Computed values

## orthorhombic Au₃Pd₄V (Fmmm), -1% biaxial strain in the (001) plane
DFT (PBEsol) results
volume: 15.1 Å³/atom

## orthorhombic WSnS₄ (Pmma)
DFT (PBEsol) results
remark: doubtful: the cells may differ in a second way, such as a distortion that only some of them made, so their differences needn't come from the stated change
volume: 20.2 Å³/atom

## Rb2TlAs (Amm2)
r2SCAN meta-GGA results
volume: 40.0 Å³/atom

## C24H18N6 (P-1), -1.2% biaxial strain in the (010) plane
r2SCAN+D3(BJ) results
volume: 9.5 Å³/atom
observed: unstrained C24H18N6 (P-1): volume 10.20 Å³/atom (298 K, diffraction)

## Si-III, +3.6% uniaxial strain along [001]
MS0 results
volume: 18.7 Å³/atom
observed: unstrained Si (Ia-3): volume 18.26 Å³/atom (diffraction)

## cubic LaSi₃ (Pm3̄m)
MACE-MPA-0 (machine-learned potential) results
volume: 20.0 Å³/atom

## AgAuIn2Te4 (I-42m)
DFT (PBEsol) results
volume: 32.8 Å³/atom

## Mg2CdHgSe4 (I-42m)
DFT (PBEsol) results
volume: 27.3 Å³/atom

## monoclinic Pt₂VS₃Se₃ (Cm)
rev-vdW-DF2 results
volume: 19.4 Å³/atom

## monoclinic Pd₅Ag₃ (C2/m), C2/m order with 46% unlike pairs
DFT (PBEsol) results
volume: 15.3 Å³/atom

## Zr2TiS4Se2 (P3m1)
rev-vdW-DF2 results
volume: 22.1 Å³/atom

## monoclinic Al₆Cu (C2/m), at 15 GPa
SCAN+rVV10 results
volume: 13.4 Å³/atom

## rhombohedral TaLaSn₂O₆ (R3̄)
DFT (PBEsol) results
volume: 15.0 Å³/atom

## rhombohedral Ga₂In₅PSb₆ (R3m), -1% biaxial strain in the (0001) plane
MACE-MPA-0+D3(BJ) (machine-learned potential) results
volume: 31.2 Å³/atom

## HfCl2 (Fmm2)
rVV10 results
volume: 21.5 Å³/atom

## tetragonal TaPb₂ScO₆ (I4/m)
DFT (PBEsol) results
volume: 13.2 Å³/atom

## monteponite (CdO), -1.5% uniaxial strain along [001]
HSE06 hybrid DFT results
volume: 13.1 Å³/atom
observed: unstrained CdO (Fm-3m): volume 12.95 Å³/atom (diffraction)

## tetragonal Dy₂SbO₂ (I4/mmm)
MACE-MPA-0 (machine-learned potential) results
volume: 19.8 Å³/atom

## tetragonal Ni₂CuTi₅ (P4/mmm)
DFT (PBEsol) results
volume: 13.9 Å³/atom

## monoclinic Zr₃Cd₂O₈ (C2/m)
DFT (PBEsol) results
volume: 14.1 Å³/atom

## cubic VRbN₂ (Fd3̄m)
SG4 results
volume: 17.4 Å³/atom

## rhombohedral CuAg₂Co₂ (R3m)
DFT (PBEsol) results
volume: 13.3 Å³/atom

## tetragonal SnLi₈ (I4/mmm)
PET-OMat-S (machine-learned potential) results
volume: 18.9 Å³/atom

## cubic Nb₂SrBaO₆ (Fm3̄m)
DFT (PBEsol) results
volume: 13.2 Å³/atom